When a two-dimensional crystal of SnZrTe4 is calculated with DFT (LDA), the lattice parameter a is 3.881 Å, the length of lattice vector b is 7.088 Å, the mean NN distance is 2.875 Å, the vertical height h between the lowest and highest atoms is 3.554 Å, the distance from zirconium to the closest atom in its first coordination shell is 2.863 Å and the distance from zirconium to the furthest atom in its first coordination sphere is 2.874 Å.
We ran DFT-PBEsol on CdAg [No. 227] and found that its lowest zone-center optical phonon frequency (negative if imaginary) is 102.5 cm^-1.
In experiments on WS2 (P63/mmc), the highest zone-centre phonon is 438 cm⁻¹ (at 300 K, by infrared reflectance, on a pressed pellet). We ran PET-OMat-S+D3(BJ) (machine-learned potential) on WS2 (tungsten disulfide) [No. 194] (uniaxially strained by +4.5% along [1-100], zero transverse strain) (remark: without LO-TO splitting) and found that its highest-frequency Γ mode without LO–TO splitting is 426 cm^-1.
When C11b niobium disilicide is calculated with DFT-PBE, the lowest zone-center optical phonon frequency (negative if imaginary) is 253.8 cm^-1.
We ran DFT-PBE on Nb3WO8 [P2/m] (at 10 GPa) and found that its distance from oxygen to the furthest atom in its first coordination sphere is 2.071 Å and its (V − V_0)/V_0 is -3.675 %.
When La2Al2O6 (R-3c) is measured, the formation enthalpy is -3588 kJ/mol (298 K). We ran DFT (LDA) on LaAlO3 [Cmcm] (remark: doubtful: it includes the strain energy of another functional's geometry) and found that its formation enthalpy is -3.55 eV/atom.
We ran DFT-PBE on rocksalt scandium arsenide [No. 225] (+1% (001) biaxial strain) and found that its lowest zone-center optical phonon frequency (negative if imaginary) is 218.5 cm^-1.
When AlB3N4 [No. 44] (under an applied pressure of 2 GPa) is calculated with DFT (r2SCAN), the average electron effective mass is 0.60 mₑ.